First-principles data

When Nb₂AsP(010) [Imm2] (3.4-Å-thick slab) is calculated with LDA, the ionization energy is 5.12 eV. When a sheet of WMoO4 [Cm] (2 layers) is calculated with PBE+D3(BJ), the ionization energy is 6.32 eV. When SrMg₂Bi₂(112̄0) [P3̄m1] (7.2-Å-thick slab) is calculated with PBEsol, the ionization energy is 4.16 eV. When ScGaAlN₃(010) [Imm2] (6.6-Å-thick slab) is calculated with HSEsol, the ionization energy is 5.17 eV. We ran r2SCAN on Ba₂SnPbO₆(100) [I4/m] (11.8-Å-thick slab) and found that its ionization energy is 6.16 eV. When the (001) surface of Sc2InN3 [Immm] (14.4 Å film) is calculated with LDA, the ionization energy is 4.06 eV. We ran r2SCAN on diamond-cubic Ge(111) (H-terminated 6.7 Å slab) and found that its ionization energy is 4.81 eV. When a two-dimensional crystal of rhombohedral BiI₃ (number of layers: 2) is calculated with vdW-DF, the ionization energy is 6.45 eV. In the lab, BiI3 (R-3) shows an ionisation energy of 6.3 eV (film, ultraviolet photoelectron spectroscopy). When HfZrO₄(100) [P2₁] (15.1-Å-thick slab) is calculated with PBE, the ionization energy is 7.16 eV. When zinc-blende CdTe(110) (11.5-Å-thick slab) is calculated with HSE06@PBE, the ionization energy is 5.63 eV. Experimentally, it has an ionisation energy of 5.78 eV ((110) face). We ran rVV10 on LaCuOSe(100) [P4/nmm] (8.1-Å-thick slab) and found that its ionization energy is 3.79 eV. We ran PBE+rVV10L on a two-dimensional crystal of WMo₂S₄Te₂ and found that its ionization energy is 5.19 eV. We ran r2SCAN on a sheet of GeSb2S2Te2 [R3m] (2 layers) (remark: doubtful) and found that its ionization energy is 6.31 eV. We ran LDA on a two-dimensional crystal of 1T-HfS₂ (number of layers: 3) and found that its ionization energy is 6.50 eV. We ran r2SCAN+rVV10 on a two-dimensional crystal of HfPt₂S₆ [C2/m] (1 monolayer) and found that its ionization energy is 6.36 eV. We ran PBEsol on c-BP(110) (6.4-Å-thick slab) and found that its ionization energy is 5.75 eV. When Ga₄AlP₅(112̄0) [R3m] (3.9-Å-thick slab) is calculated with HSE03, the ionization energy is 6.05 eV. When PbFCl-type LaOCl(100) (10.3-Å-thick slab) is calculated with WC, the ionization energy is 5.56 eV. We ran PBE+D3 on SiSe₂(110) [I4̄2d] (6.0-Å-thick slab) and found that its ionization energy is 5.96 eV. When a slab cut parallel to the (0001) plane of CO₂ (around 8 angstroms thick, outermost oxygen swapped out for selenium) is calculated with PBE+D3(BJ), the ionization energy is 4.68 eV. When the (110) surface of SnGeTe2 [P4/mmm] (12.2 Å film) is calculated with r2SCAN, the ionization energy is 4.14 eV. We ran PBEsol on GaAlS₃(001) [C2/m] (20.6-Å-thick slab) and found that its ionization energy is 6.52 eV. When a (110) film of InSb (about 9 Å thick, with As for the outermost Sb) is calculated with r2SCAN+rVV10, the ionization energy is 4.95 eV. We ran LDA on NaBiS₂(112̄0) [R3̄m] (6.1-Å-thick slab) and found that its ionization energy is 4.63 eV. When the (001) surface of galena (PbS) [Fm-3m] (11.8 Å film) is calculated with r2SCAN, the ionization energy is 4.64 eV. In experiments on PbS (Fm-3m), the ionisation energy is 5 eV (photoemission threshold). We ran r2SCANh+D4 on a N(O) center in a sheet of Tl₂O (1 in every 12 substituted) and found that its ionization energy is 5.06 eV. We ran WC on CdSb-type ZnSb(010) (11.5-Å-thick slab) and found that its ionization energy is 4.41 eV. We ran LDA on the (001) surface of alpha-Sn [Fd-3m] (14.9 Å film, hydrogen-capped) and found that its ionization energy is 4.70 eV. When the (010) surface of Ga2AlAs2Sb [Cm] (8.4 Å film) is calculated with PBE, the ionization energy is 4.93 eV. We ran HSE06@PBE on the (11-20) surface of α-LiAlO2 [R-3m] (5.6 Å film) and found that its ionization energy is 7.23 eV. We ran PBE on Bi₂OSe₂(100) [P4/nmm] (4.0-Å-thick slab) and found that its ionization energy is 5.62 eV. We ran rev-vdW-DF2 on a two-dimensional crystal of BiSbSeTe₂ [C2/m] (1 monolayer) and found that its ionization energy is 5.34 eV.